## hexagonal Zr4C2SbTe (P-6m2)
PET-OMat-S (machine-learned potential) results
C44: 98.22 GPa
Poisson's ratio from the Hill-averaged bulk and shear moduli: 0.261
isotropic aggregate VP: 5.650 km s⁻¹
transverse elastic wave velocity in the polycrystal: 3.213 km s⁻¹
Debye temperature from elastic constants: 404.4 K

## chalcopyrite silver gallium telluride
LDA results
V/N: 28.9 Å³ per atom
experiment: volume 29.51 Å³/atom (diffraction)

## orthorhombic CdInAlO4 (Imma)
PBEsol results
remark: doubtful
hole effective mass (harmonic mean over directions): 1.434 mₑ

## trigonal MgMnTeO6 (P312)
PBEsol results
remark: not the ground state
net spin moment: 0.33 μB/atom

## monoclinic Mn4FeGa (C2/m)
HSE06 results
calculated band gap Eg: 0.00 eV

## tetragonal CaMgGe (P4/nmm)
PBEsol results
formation energy per atom: -0.57 eV/atom

## monoclinic InSb3STeSe4 (Cm)
HSE06+D3(BJ) results
remark: doubtful: it includes the strain energy of another functional's geometry
ΔE_mix vs. Cm InSb3STe5 and Cm InSb3SSe5: 2.520 meV per atom

## trigonal Al3PAs2 (P3m1), [1-100] axis strained uniaxially by -1%
r2SCAN-L results
V/N: 21.8 Å³ per atom

## MgZnBe2Se4 (I-4)
LDA results
isotropic aggregate VP: 5.090 km s⁻¹
transverse elastic wave velocity in the polycrystal: 2.751 km s⁻¹
Debye temperature from elastic constants: 339.1 K

## rhombohedral HgSc4Sb4S (R3m)
PBEsol results
remark: doubtful
hole effective mass (harmonic mean over directions): 1.050 mₑ

## YTeH (P63/mmc)
optPBE-vdW results
remark: without LO-TO splitting
maximum zone-center phonon frequency (no LO-TO splitting): 902 cm⁻¹

## tetragonal TaNb3Se2 (P4mm), ε_biax = -3% in the (001) plane
HSE12s+SOC results
calculated band gap Eg: 0.00 eV